formula  symmetry  theory  calculated band gap [eV]  measured
α-GaO(OH)  Pnma  DFT-HSE06  5.24  GaO(OH) (Pnma): band gap 4.9 eV (nanostructure, UV-vis absorption)
Gd16Cu15BO48  C2/m, No. 12  DFT-r2SCAN  0.00  -